Computed values

Within GW (G0W0@PBEsol), Ba3Bi4O9 (R32) is found to have a calculated band gap of 2.26 eV.

Within rVV10, C16H10HgN4O2 (P-1) (at 2 GPa) is found to have a calculated band gap of 1.55 eV.

orthorhombic Nb5In3 (Cmmm) (same cell size and shape as Hf5In3) was studied in DFT-HSE06, where its calculated band gap equals 0.00 eV.

Within DFT-PBEsol, orthorhombic BaSrTi2O6 (Imm2) is found to have a calculated band gap of 1.96 eV. In experiments on BaSrTi2O6 (alloy, Pm-3m), the band gap is 3.46 eV (film, optical absorption edge).

trigonal Ta2Sn2S7Se (P3m1) (1 GPa) was studied in HSE12s, where its calculated band gap equals 0.00 eV.

SnSi3C2Ge2 (Cm) (at 6 GPa) was studied in DFT-r2SCAN, where its calculated band gap equals 0.00 eV.

Within DD-RSH-CAM, monoclinic Al2Ti2O7 (C2/c) (6 GPa) is found to have a calculated band gap of 6.83 eV.

CBrN (Pmmn) (-0.8% biaxial strain in the (010) plane) was studied in DFT-r2SCAN, where its calculated band gap equals 5.55 eV.